DFT results

- BaSrZnWO6 (F-43m), neutral zinc on the strontium site (Zn_{Sr}), 40-atom cell: HSE06 (remark: doubtful: the cell's symmetry or starting geometry may have kept it from a lower structure) calculated largest Eg near the Fermi energy 2.567 eV, calculated energy separation between the highest filled and lowest empty states 2.567 eV [measured: undoped BaSrZnWO6 (Fm-3m): band gap 3.5 eV (powder, 295 K, diffuse reflectance)]
- La2NiPtO6 (C2/m), Fe substituting for Ni, 1 in 4: HSE06 (remark: not the ground state; doubtful) calculated largest Eg near the Fermi energy 1.897 eV
- MgCd6Se6Te (R3m): SCAN calculated largest Eg near the Fermi energy 0.886 eV, calculated energy separation between the highest filled and lowest empty states 0.886 eV
- HgZn2SSe2 (Pm): HSE06 calculated largest Eg near the Fermi energy 1.280 eV, calculated energy separation between the highest filled and lowest empty states 1.280 eV
- Al4CO4 (Cmc21), S substituting for C, 1 in 4: PBEsol calculated largest Eg near the Fermi energy 2.357 eV, calculated energy separation between the highest filled and lowest empty states 0.820 eV
- rhombohedral β-CuCNS, tellurium on the copper site (Te_{Cu}), 1 in 8: TM calculated largest Eg near the Fermi energy 1.106 eV, calculated energy separation between the highest filled and lowest empty states 0.186 eV [measured: undoped CuCNS (beta, hexagonal (rhombohedral), R3m): band gap 3.6 eV (powder, UV-visible absorption)]
- SrV3O7 (Pmmn), gold on the vanadium site (Au_{V}) (10-fold site), 16.7% Au: DSH calculated largest Eg near the Fermi energy 3.569 eV, calculated energy separation between the highest filled and lowest empty states 3.569 eV, total spin magnetic moment of the cell 4 μB, largest single-site spin moment (m_max) 0.828 μB
- HgSnAs2 (I-42d), germanium on the tin site (Ge_{Sn}), 1 in 8: CAM-B3LYP (remark: doubtful) calculated largest Eg near the Fermi energy 1.049 eV, calculated energy separation between the highest filled and lowest empty states 1.049 eV
- BaBePH (P3m1), gallium on the beryllium site (Ga_{Be}), 1 in 9: HSE06 calculated largest Eg near the Fermi energy 1.500 eV, calculated energy separation between the highest filled and lowest empty states 0.000 eV
- ScSeS (C2/m), neutral hydrogen in an interstitial position (H_{i}), 36-atom cell: HSE06 calculated largest Eg near the Fermi energy 0.754 eV
- FrCoF3 (P6_3/mmc), iron on the cobalt site (Fe_{Co}), 1 in 6: HISS (remark: doubtful) calculated largest Eg near the Fermi energy 3.510 eV
- chalcopyrite ZnSnAs2 (I-42d): HSE06 (remark: doubtful: the k-mesh, or the interpolation on it, may be too coarse) calculated largest Eg near the Fermi energy 0.764 eV, calculated energy separation between the highest filled and lowest empty states 0.764 eV [measured: band gap 0.59 eV (single crystal)]